First-principles data

According to DFT-PBEsol, a substitutional Sb impurity at the Te site (Sb_Te) in ordered Mg0.5Cd0.5Te in P-4m2 (1 of 16 replaced) has an energy of substitution of 2.0 eV. According to DFT-PBE, a substitutional In impurity at the Si site (In_Si) in ordered Sn1.5Ge0.5SiN4 in C2 (1 of 4 replaced) (remark: doubtful) has a cell spin magnetic moment of 0.003 Bohr magnetons and a largest on-site spin moment of 0.000 Bohr magnetons. At the HSE06@PBE level, the (110) face of 3C-SiC (slab thickness 15.4 Å, H-passivated) shows a theoretical Eg of 2.6 eV. In the lab, bulk SiC (3C, F-43m) shows a band gap of 2.39 eV. According to PBE0, Al substituting for Pb in Pb2ScTaO6 in Amm2 (1 in 6) has a theoretical HOMO-LUMO gap of 2.460 eV, a cell spin magnetic moment of 1 Bohr magnetons and a largest on-site spin moment of 0.240 Bohr magnetons. At the MACE-MPA-0 (machine-learned potential) level, a neutral Cs vacancy in CsBC7 in Amm2 (36-atom cell, from the pure elements) shows an E_form of 0.9 eV. At the HSE06@PBE level, the (100) surface of SiGeO4 in Cmmm (6.1 Å film) shows a theoretical minimum direct band gap of 4.912 eV. According to DFT-PBE, CdGaAlTe4 in C2 has a theoretical Eg of 1.4 eV. According to DFT-PBE, the (11-20) face of ordered In0.4Ga0.4Al0.2As in R3m (4.2 Å slab) has an ionisation energy of 5.3 eV. At the DFT-PBEsol level, the (10-10) face of ScInAl2O6 in P-3m1 (5.6 Å slab) shows an avg. NN distance rNN of 1.887 Å, a slab thickness between the outermost nuclei of 4.820 Å and a smallest interatomic separation of 1.750 Å. At the WC level, a free-standing 2D crystal of ZnGeCl6 shows an ionisation energy of 7.5 eV. According to DFT-PBEsol, a substitutional Hf impurity at the Ta site (Hf_Ta) (site 2 of 2) in ordered Ta0.6Nb0.4C in C2/m (16.7% Hf doping) has a DOS near EF (about ±0.4 eV) of 0.326 states/eV per atom. According to DFT (LDA), a substitutional Mo impurity at the Ta site (Mo_Ta) in Ta2VC3 in C2/m (1 of 10 replaced) (remark: doubtful: it includes the strain energy of another functional's geometry) has an energy of substitution of 1.4 eV. At the DFT-PBE level, Ni substituting for Cu in CuAl4 in I4/mmm (1 in 5) shows an energy of substitution of -0.9 eV. At the DFT-PBEsol level, β-LiGaO2 shows a theoretical Eg of 3.3 eV. In the lab, it shows a band gap of 5.6 eV (powder, optical band gap). According to DFT-PBEsol, Te5Se3 in I4/mmm has a ρ of 6.582 g/cc, an avg. NN distance rNN of 2.961 Å, an a-axis lattice constant of 8.453 Å, a cell parameter along the c axis of 6.178 Å, an average distance between Te and its 6 nearest neighbours of 3.030 Å and an average distance between Se and its 6 nearest neighbours of 3.010 Å. According to LDA+U, a free-standing 2D crystal of CrMn2O6 in Cmce (2 monolayers) has a largest on-site spin moment of 3.034 Bohr magnetons.